Computed values

rhombohedral ZrSi₅N₈ (space group R3̄m) by PBEsol → atomic volume 9.2 Å³ per atom
tetragonal Au₂ZnSnS₄ (space group I4̄2m) by r²SCAN → atomic volume 22.6 Å³ per atom
monoclinic ZnCdInPN₄ (space group Pc) by PBEsol → atomic volume 12.3 Å³ per atom
tetragonal PbSiS₄ (space group I4̄) by PET-OMAD-S (machine-learned potential) → atomic volume 26.2 Å³ per atom
rhombohedral CdAl₄P₄Te (space group R3m), -2% uniaxial strain parallel to [112̄0] by PBEsol → atomic volume 22.3 Å³ per atom
orthorhombic Ca₂IrCuN₂ (space group Pmmm) by HSE06 → atomic volume 16.1 Å³ per atom
monoclinic Cd₆TeS₄Se (space group Cm) by PBEsol → atomic volume 26.6 Å³ per atom
tetragonal K₃In₂I₅ (space group I4/mmm) by r²SCAN → atomic volume 43.7 Å³ per atom
L10 ZnPt (space group P4/mmm) by MS-PBEl → atomic volume 14.0 Å³ per atom; vs observed: volume 14.40 Å³/atom (diffraction)
monoclinic La₄PAsSb₂ (space group P2/m) by PET-OMAD-S (machine-learned potential) → atomic volume 30.9 Å³ per atom
zinc blende boron phosphide, -3.6% uniaxial strain parallel to [001] by PBEsol → atomic volume 11.3 Å³ per atom; vs observed: unstrained BP (F-43m): volume 11.68 Å³/atom (diffraction)
rhombohedral LaYBi₂ (space group R3̄m), -1% equibiaxial strain in (101̄0) by HSE06 → atomic volume 33.5 Å³ per atom